First-principles data

- In5Ta5O4(CN2)F20 (space group P2), no spin: DFT-HSE06 theoretical least direct gap 3.73 eV, density 4.52 g/cm³
- BaZn2Ga2N4 (space group P4_2/m, tetragonal), temperature: 300: DFT-HSE06 lattice thermal conductivity along c at 300 K by the Boltzmann equation in HSE06 9.98 W/(m K)
- Hg2W3MoSe6S2 (space group P-3m1, trigonal), temperature: 600, bands: hse06, carriers: electrons, doping: 19: strained cells' levels (r²SCAN, without spin-orbit coupling) electrons' deformation potential 1.4 eV
- Zr3Nb4Zn2 (space group I4/mmm, tetragonal), spin-orbit: if heavy: r²SCAN with the coupling to phonons Sommerfeld coefficient γ in r2SCAN, with any correction for spin-orbit coupling 37.55 mJ/(mol K²)
- Cu3NiO4 (space group C2/m), temperature: 300: DFT-HSE06 (remark: without scattering by spins, k-mesh untested) lattice thermal conductivity in its best direction at 300 K by the Boltzmann equation in HSE06 83.41 W/(m K), mean lattice thermal conductivity with one isotope of each element at 300 K by the Boltzmann equation in HSE06 67.70 W/(m K), lattice thermal conductivity along a at 300 K by the Boltzmann equation in HSE06 64.14 W/(m K), lattice thermal conductivity along b at 300 K by the Boltzmann equation in HSE06 83.41 W/(m K), lattice thermal conductivity along c at 300 K by the Boltzmann equation in HSE06 47.92 W/(m K)
- AgCuZnGaSe4 (space group I-4, tetragonal): r²SCAN+rVV10 shear modulus 18 GPa, Young's modulus 50 GPa
- TbMgB5O10 (space group P21/c): DFT-r2SCAN (remark: 4f moments left out) net moment 0.00 μB per atom
- BaAs2O6 (space group C2, monoclinic), temperature: 300: r²SCAN+rVV10 lattice thermal conductivity along c at 300 K by the Boltzmann equation in r2SCAN 0.77 W/(m K)
- YScO2(O2) (space group Cm): r²SCAN+rVV10 volume 11.6 Å³ per atom
- WRh2 (space group P2_1/m, monoclinic): r²SCAN, intrinsic part, bands filled at 300 K spin Hall conductivity in r2SCAN with the spin along its own flow 282 ħ/e S/cm, spin Hall conductivity in r2SCAN 249 ħ/e S/cm
- ThAl4C4 (space group I4/m, tetragonal): DFT-r2SCAN volume 12.5 Å³ per atom
- V4Tc3Ni (space group Im-3m): DFT-r2SCAN energy of formation -0.32 eV per atom
- GeSe2 (space group P42/nmc): HSEsol energy of formation -0.27 eV per atom [expt.: GeSe2 (P21/c): formation enthalpy -102 kJ/mol (by combustion calorimetry in fluorine)]
- K3SbSe3 (space group P2_13, cubic): r²SCAN+rVV10 shear modulus 10 GPa, Young's modulus 24 GPa
- TiRe4N3 (space group P-6m2): DFT-r2SCAN bulk modulus 388 GPa
- Ru4AlSi3 (space group P4/mmm): DFT-r2SCAN shear modulus 123 GPa, Young's modulus 321 GPa
- Ag3Cd3Ga4Te10 (space group R32): r²SCAN+rVV10 density 6.15 g/cm³, cohesive energy 2.84 eV/atom
- Tc2Os3C (space group P-3m1), (10-10) surface: DFT-r2SCAN work function 4.94 eV
- KBa2PbTi2Nb2O12 (space group P-4m2, tetragonal), (001)-oriented surface: DFT-r2SCAN surface energy 1.02 J/m²
- CaAl2SiS6 (space group P1, triclinic): DFT-r2SCAN net moment 0.00 μB per atom
- Cs2Lu4Ga4Hf4O21 (space group P3, trigonal): r²SCANh energy of formation -3.08 eV per atom
- half-Heusler LiInSi: r²SCAN+rVV10 energy of formation -0.06 eV per atom
- ZrSnO4 (space group P2/c, monoclinic): DFT-r2SCAN electronic permittivity by r2SCAN 4.42
- Ag2CuO4 (space group P-1): Meep, on r²SCAN+U wire-grid extinction ratio at 365 nm 18.6 dB, wire-grid transmittance at 365 nm 63 %
- Cd4Mn5SbTe8 (space group I-4m2, tetragonal), (301)-oriented surface: r²SCAN+rVV10 surface energy 0.48 J/m²
- TiGeCl6 (space group R3, rhombohedral), (10-11)-oriented surface: r²SCAN+rVV10 surface energy 0.19 J/m²
- AgMgBeAlTe4 (space group I-4, tetragonal): DFT-HSE06 theoretical least direct gap 2.86 eV, density 4.84 g/cm³
- K2Pd2Ge (space group Immm): DFT-r2SCAN bulk modulus 37 GPa
- CuSiTe2 (space group C2/m, monoclinic): r²SCAN+rVV10 bulk modulus 41 GPa
- Ca2ScO3 (space group Immm, orthorhombic): DFT-r2SCAN volume 12.6 Å³ per atom
- Fe5AlS8 (space group F-43m, cubic): DFT-r2SCAN resistivity times mean free path 38.5 10⁻¹⁶ Ω m², resistivity times mean free path, along the best axis 38.5 10⁻¹⁶ Ω m², resistivity times mean free path, along the worst axis 38.5 10⁻¹⁶ Ω m², spin polarisation of the current, negative for the minority spin -97 %
- B6As2P (space group Fddd): MPB, on r²SCAN+rVV10 with the gap of HSE06 shortest wavelength at which a waveguide's dispersion is anomalous 840 nm